Computed values

OsFe2Pt (No. 123); PBEsol; net magnetic moment 0.00 μB/atom
CoBr2 (P-3m1); r2SCAN+rVV10; net magnetic moment 1.00 μB/atom
Fe13Co3 (No. 123), under biaxial strain of -1.5% in the (001) plane; PBE; net magnetic moment 2.34 μB/atom
NiPd (No. 166); PBE; net magnetic moment 0.52 μB/atom
WV3Se7Te (No. 156), in the WMo3Se7Te lattice; vdW-DF2; net magnetic moment 0.23 μB/atom
Sr2RuNbO6 (C2/m), +1% uniaxial strain along [010]; PBEsol; net magnetic moment 0.10 μB/atom
SrCaScIrO6 (No. 216); LAK; net magnetic moment 0.20 μB/atom
calcite-type vanadium borate, under biaxial strain of -1% in the (0001) plane; SCAN; net magnetic moment 0.40 μB/atom; vs lab value: unstrained VBO3 (R-3c): net moment = 0.362 μB/atom (from static magnetisation)
CrMnAs2 (P-3m1); r2SCAN; net magnetic moment 1.60 μB/atom
AuBe5-type ZrNi5 (F-43m); PBEsol; net magnetic moment 0.05 μB/atom
La8Ni5B12 (C2/m); PBE; net magnetic moment 0.00 μB/atom
MnFe2Pd4Ni5 (No. 25), under biaxial strain of -1% in the (001) plane; PBE; net magnetic moment 1.20 μB/atom
KCoMnO4 (No. 59); r2SCAN; net magnetic moment 0.43 μB/atom
Fe6SnGe2Si3 (No. 156), +3.6% strain applied along the [0001] axis; r2SCAN; net magnetic moment 0.92 μB/atom
VPtSe4 (No. 12), under biaxial strain of -2.4% in the (100) plane; RPBE; net magnetic moment 0.20 μB/atom
W2TiReS8 (No. 156), -2% strain applied along the [11-20] axis; PBEsol; net magnetic moment 0.02 μB/atom
MnFe4Co3 (No. 6), -1% strain applied along the [001] axis; LDA; net magnetic moment 2.04 μB/atom
FeCo4 (I4/mmm), -1% uniaxial strain along [100]; PBEsol; net magnetic moment 1.76 μB/atom; vs lab value: unstrained Fe0.2Co0.8 (alloy): saturation moment per atom = 1.95 μB
Li2NiW2O8 (P-1); SCAN; net magnetic moment 0.15 μB/atom
Li4RuIrO6 (C2), +2.4% biaxial strain in the (010) plane, other dimensions held; TPSS; net magnetic moment 0.09 μB/atom
VSn4S9Se (No. 156), under biaxial strain of -1.2% in the (0001) plane; PBEsol; net magnetic moment 0.07 μB/atom
Ba2ZrRuO6 (C2/m), on the lattice of Sr2ZrRuO6; PBE; net magnetic moment 0.20 μB/atom
Cu6Ti2CrF18 (P-3m1); PBE+U; net magnetic moment 0.15 μB/atom
K4CuAs2 (No. 166); LAK; net magnetic moment 0.14 μB/atom
Hf3V2S2Se8 (P3m1), +2.4% uniaxial strain along [1-100], other dimensions held; PBE+D3(BJ); net magnetic moment 0.14 μB/atom
L10 NiFe (No. 123); PBE; net magnetic moment 1.62 μB/atom; vs lab value: Fe0.5Ni0.5 (alloy, Fm-3m): saturation moment per atom = 1.69 μB (experimental value quoted from Swartzendruber et al.)
RhCu (Pm-3m); PBEsol (remark: doubtful: differences from other cells or methods may come from unequal k-meshes, smearings or other settings); net magnetic moment 0.25 μB/atom
Cu2CoMnO4 (I-4m2), +1% biaxial strain in the (001) plane, other dimensions held; PBEsol; net magnetic moment 0.58 μB/atom
FeNi3 (No. 123); PBEsol; net magnetic moment 1.08 μB/atom; vs lab value: FeNi3 (Cu3Au type, Pm-3m): saturation moment per atom = 1.2 μB (ordered, approximate)
CoCO3 (R-3c); PBE+U; net magnetic moment 0.00 μB/atom
Co2Ni (No. 8); PBEsol; net magnetic moment 1.29 μB/atom
Ba2FeTaO6 (barium iron tantalate) (No. 123), under biaxial strain of -3% in the (001) plane; PBE (remark: not the ground state); net magnetic moment 0.39 μB/atom